Simulation summary

Compound  Symmetry  Case  Method  Remark  V/N [Å3/atom]  measured
BaSrGa4O8  P-31m  -  MACE-MPA-0 (machine-learned potential)  -  15.2  -
Ti3Ni2Ag3  P-62m  -  EAM (force field)  -  16.3  -
Nb$_{2}$Ni$_{3}$RhAl$_{6}$  I4mm  -  GGA-PBEsol  -  13.5  -
ZnCd$_{2}$Al$_{2}$S$_{6}$  P1  -  GGA-PBEsol  -  22.6  -
VPb2I6  C2/m  -  rVV10  -  40.0  -
Al$_{2}$BAs$_{3}$  I$\bar{4}$m2  at 2 GPa  r²SCAN  -  19.3  -
In$_{2}$AlN$_{3}$  P$\bar{3}$m1  -0.8% biaxial strain in the (0001) plane  GGA-PBEsol  -  11.0  -
Rb$_{3}$K$_{3}$TeS$_{2}$Se$_{3}$  R3  +0.75% uniaxial strain along [1-100]  GGA-PBEsol  -  35.7  -
BaO2  Immm  -  PET-OMat-S (machine-learned potential)  -  19.0  BaO2 (I4/mmm): volume = 16.33 Å³/atom (diffraction)
rocksalt cadmium sulfide  Fm$\bar{3}$m  -  rVV10  -  21.1  CdS (F-43m): volume = 24.81 Å³/atom (diffraction)
GaBP$_{2}$  P3m1  +2% uniaxial strain along [1-100]  GGA-PBEsol  -  15.8  -
W$_{2}$MoGeC$_{4}$  P3m1  +0.5% biaxial strain in the (11-20) plane  HSE03  -  12.5  -
MgTlO$_{6}$I  P312  at 16 GPa  LDA  -  10.7  -
antiperovskite Co$_{3}$InN  -  -  GGA-PBEsol  -  10.9  -
SnPt3S8  C2/m  -  r2SCAN+D3(BJ)  -  19.8  -
VIr$_{3}$  Pm$\bar{3}$m  -1.5% uniaxial strain along [001]  HSE  -  13.5  unstrained VIr3 (Pm-3m): volume = 13.85 Å³/atom (diffraction)
ZnHgSe2  Cm  -  LDA  -  24.8  -
Sr$_{2}$AlTaO$_{6}$ (strontium aluminum tantalate)  C2/m  -  PET-OMAD-S (machine-learned potential)  -  11.7  -
LuIr  P63/mmc  -2.4% uniaxial strain along [0001]  MACE-MPA-0 (machine-learned potential)  doubtful: it relaxed to a cell whose proportions differ from the given one's by over 8%  21.6  unstrained LuIr (Pm-3m): volume = 18.46 Å³/atom (diffraction)
Ge$_{3}$STe$_{5}$  P3m1  -  r2SCAN+rVV10  -  26.1  -
titanite-type CaSi$_{2}$O$_{5}$  C2/c  -  GGA-PBEsol  -  10.1  volume = 10.00 Å³/atom (diffraction)
BeZn$_{4}$S$_{5}$  I$\bar{4}$m2  -  r²SCAN  -  18.5  -
BaMgSF$_{2}$  P4mm  -  GGA-PBEsol  -  18.4  -
GeSe$_{2}$ (germanium diselenide)  Fdd2  -  WC  -  27.7  -